* orthorhombic NiSiGe (Pmn21): HSE theoretical Eg 0.0 eV
* Al2GeS (I-42d), -1.5% biaxial strain in the (110) plane, other dimensions held: PBE0+SOC (remark: without LO-TO splitting) highest-frequency Γ mode without LO–TO splitting 413 cm⁻¹
* MoO3-II (P21/m), +0.75% uniaxial strain along [001]: HSE theoretical Eg 3.3 eV; vs lab value: unstrained MoO3 (Pnma): band gap = 2.9 eV (direct)
* RuCuGaAl (F-43m), on the lattice of RuPdGaAl: r2SCAN+D3(BJ)-ATM DOS near EF (about ±0.2 eV) 0.426 states/eV per atom, ⟨vF⟩ 6.692 10⁵ m/s
* tetragonal Hf2NbCN2 (I4mm): r²SCAN ρλ along the c-axis 26.30 10⁻¹⁶ Ω m²
* cubic intermetallic Sr2Rh (Fm-3m): TM ⟨vF⟩ 3.194 10⁵ m/s
* rhombohedral K4SSe (R-3m): DFT-LDA (remark: doubtful: it includes the strain energy of another functional's geometry) E_f -1.2 eV/atom
* cubic tin carbide Sn7C (P-43m): PET-OMAD-S (machine-learned potential) longitudinal acoustic velocity (polycrystalline average) 3.571 km s⁻¹, speed of sound (shear waves, polycrystal) 1.733 km s⁻¹, Debye temperature (elastic) 188.6 K
* trigonal Cd2Zn4Se3Te3 (P3m1): r²SCAN average volume per atom 28 A^3/atom
* cubic Al8P7As (F-43m): AM05 (remark: doubtful: it includes the strain energy of another functional's geometry) E_f -0.5 eV/atom
* Na3Ag3Sb2 (R-3m): r²SCAN E_f -0.3 eV/atom
* rhombohedral lithium iron fluoride LiFeF6 (R-3), +5.4% [0001]/[11-20] shear strain: evGW0@r2SCAN theoretical Eg 6.4 eV
* tetragonal intermetallic Hf8Pd (I4/mmm): r²SCAN E_f 0.0 eV/atom
* MgLuPt2Al2 (P-3m1), on the lattice of MgLaPt2Al2: DFT-LDA DOS near EF (about ±0.2 eV) 0.491 states/eV per atom
* ScGe2 (Cmcm), -1% biaxial strain in the (001) plane: HSE (remark: without LO-TO splitting) highest-frequency Γ mode without LO–TO splitting 286 cm⁻¹
* rhombohedral HfNb2Si2C5 (R3m): GGA-PBEsol minimum optical phonon frequency ω_min at the Γ point (imaginary modes negative) 36.41 cm⁻¹
* ScZn2 (P6/mmm): DFT-LDA minimum optical phonon frequency ω_min at the Γ point (imaginary modes negative) 119.4 cm⁻¹
* rhombohedral scandium indium nitride ScInN2 (R-3m): GGA-PBEsol total (electronic + ionic) dielectric constant 43
* orthorhombic magnesium sulfide MgS2 (Pnnm), same cell size and shape as MgSe2: HSE theoretical Eg 2.6 eV
* monoclinic Ag2BrCl3 (Pm): DFT-LDA DOS near EF (about ±0.4 eV) 0.640 states/eV per atom
* Be2Hg2STe3 (Pmm2): r²SCAN theoretical min. direct gap 0.535 eV
* Mg2NiAl3 (P63/mmc): GGA-PBEsol ρ(300 K) 12 uOhm cm
* orthorhombic Cs2SnBrCl3I2 (Fmm2), biaxial ε∥ = +2%, (100) plane: GGA-PBEsol E_strained − E_unstrained 1.086 meV atom⁻¹, mean biaxial stress (tension positive) 0.232 GPa
* orthorhombic Zr4CN3 (Amm2): r²SCAN crystallographic density Dx 6.886 g/cm³, average nearest-neighbor distance 2.313 Å, lattice parameter a 3.171 Å, b-axis length 5.806 Å, lattice parameter c 10.97 Å, mean bond length between the Zr site and its 6 nearest neighbours 2.336 Å
* monoclinic Be2Ge2BiSb3 (C2): MACE-MPA-0 (machine-learned potential) Hill shear modulus 22.12 GPa, Young's modulus E in the Hill approximation 59.06 GPa, Hill-averaged Poisson ratio 0.335, longitudinal acoustic velocity (polycrystalline average) 3.936 km s⁻¹, speed of sound (shear waves, polycrystal) 1.960 km s⁻¹, Debye temperature (elastic) 219.4 K
* monoclinic tin sulfide SnS2 (P21/c): TPSSh theoretical min. direct gap 2.611 eV; vs lab value: SnS2 (CdI2 type (C6), P-3m1): smallest direct gap = 2.88 eV (direct transition, optical absorption)
* cubic intermetallic MnGa (P213), 5 GPa: SCAN magnetic moment 1.6 Bohr magnetons per atom
* orthorhombic intermetallic Nb4Mo3Pt (Pmmm), biaxial ε∥ = +3%, (001) plane: MACE-MPA-0 (machine-learned potential) (remark: without LO-TO splitting) highest-frequency Γ mode without LO–TO splitting 226 cm⁻¹
* monoclinic Pb4Sn2SeSTe4 (C2): GGA-PBEsol (remark: doubtful: it relaxed to a cell whose proportions differ from the given one's by over 8%) average volume per atom 30 A^3/atom
* rhombohedral scandium gallium nitride ScGaN2 (R-3m), [0001] axis strained uniaxially by +1%: GGA-PBEsol (remark: without LO-TO splitting) highest-frequency Γ mode without LO–TO splitting 632 cm⁻¹
* SrTaN2 (R-3m), on the lattice of CaTaN2: SG4 basal-plane resistivity scaling figure of merit (ρ0λ) 10.05 10⁻¹⁶ Ω m², ρλ along the c-axis 13.21 10⁻¹⁶ Ω m²
* rhombohedral RbZn2BO3Cl2 (R32), 3 GPa: DD-RSH-CAM+SOC theoretical Eg 8.5 eV; vs lab value: RbZn2BO3Cl2 (R32) at ambient pressure: optical gap = 6.26 eV (UV absorption)